Calculated properties

As measured, Ag3P11 (Cm) has a volume of 20.31 Å³/atom (diffraction). With r2SCAN meta-GGA, we obtain for Ag3P11 in Cm an average volume per atom of 20.5 Å³ per atom.
With r²SCAN+U, we obtain for MgCoF6 in C2/m (no spin) an average volume per atom of 11.8 Å³ per atom.
With r²SCAN+rVV10, we obtain for Rb2K2OBr2 in I4/mmm an average volume per atom of 32.2 Å³ per atom.
With r2SCAN meta-GGA, we obtain for Sc5Ru4Pb in P4/mmm an average volume per atom of 17.9 Å³ per atom.
With r2SCAN meta-GGA, we obtain for PbMgO3 in R3c an average volume per atom of 12.1 Å³ per atom.
Calculations on Hf3WN4 in Pm-3m with r2SCAN meta-GGA yield an average volume per atom of 11.2 Å³ per atom.
Calculations on LiHo3GeS7 in P63 with r2SCAN meta-GGA yield an average volume per atom of 20.1 Å³ per atom.
With r2SCAN meta-GGA, we obtain for ScTi3N4 in R-3m an average volume per atom of 9.9 Å³ per atom.
With r2SCAN meta-GGA, we obtain for Mg16ZnAl12 in I-43m (without spin polarization) an average volume per atom of 19.5 Å³ per atom.
Experimentally, In2Ge2O7 (C2/m) has a volume of 12.73 Å³/atom (300 K, diffraction). Calculations on thortveitite-type In2Ge2O7 with r²SCANh yield an average volume per atom of 12.9 Å³ per atom.
Calculations on Cd5Te4S in R3m with HSE06+D3 yield an average volume per atom of 31.6 Å³ per atom.
Experiment gives TmAu3Al7 (R-3c) a volume of 17.56 Å³/atom (diffraction). Calculations on TmAu3Al7 in R-3c with r2SCAN meta-GGA yield an average volume per atom of 17.7 Å³ per atom.
With r2SCAN meta-GGA, we obtain for La3Ni2In7 in Cmmm an average volume per atom of 24.9 Å³ per atom.
Experimentally, NbS (P63/mmc) has a volume of 15.42 Å³/atom (diffraction). Calculations on NiAs-type NbS with r2SCAN meta-GGA yield an average volume per atom of 15.6 Å³ per atom.
When SiS2 (I-42d) is measured, the volume is 21.34 Å³/atom (diffraction). With r2SCAN meta-GGA, we obtain for tetragonal SiS2 an average volume per atom of 22.3 Å³ per atom.
When CsNa3P4O12·4H2O (Imm2) is measured, the volume is 12.39 Å³/atom (diffraction). With r²SCAN+rVV10, we obtain for CsNa3P4O12·4H2O in Imm2 an average volume per atom of 11.8 Å³ per atom.
Calculations on A15 V3As in Pm-3n with r2SCAN meta-GGA yield an average volume per atom of 13.0 Å³ per atom.
Experiment gives NbRh (P4/mmm) a volume of 15.38 Å³/atom (diffraction). With r2SCAN meta-GGA, we obtain for NbRh in P4/mmm an average volume per atom of 15.6 Å³ per atom.
Calculations on La3Rh2In3 in C2/m with r2SCAN meta-GGA yield an average volume per atom of 26.1 Å³ per atom.
With HSE06 hybrid DFT, we obtain for BaAuO2 in C2/m an average volume per atom of 18.0 Å³ per atom.
In experiments on LiTlHPO3 (C2), the volume is 13.84 Å³/atom (diffraction). With HSE06+D3, we obtain for LiTlHPO3 in C2 an average volume per atom of 13.4 Å³ per atom.
In experiments on Cu2SnS3 (Cc), the volume is 20.06 Å³/atom (293 K, diffraction). With r²SCAN+rVV10, we obtain for Cu2SnS3 in Cc an average volume per atom of 19.7 Å³ per atom.
With r2SCAN meta-GGA, we obtain for NbVB3 in Cmcm an average volume per atom of 9.2 Å³ per atom.
With r²SCAN+rVV10, we obtain for CaSnF6 in Fm-3m an average volume per atom of 18.5 Å³ per atom.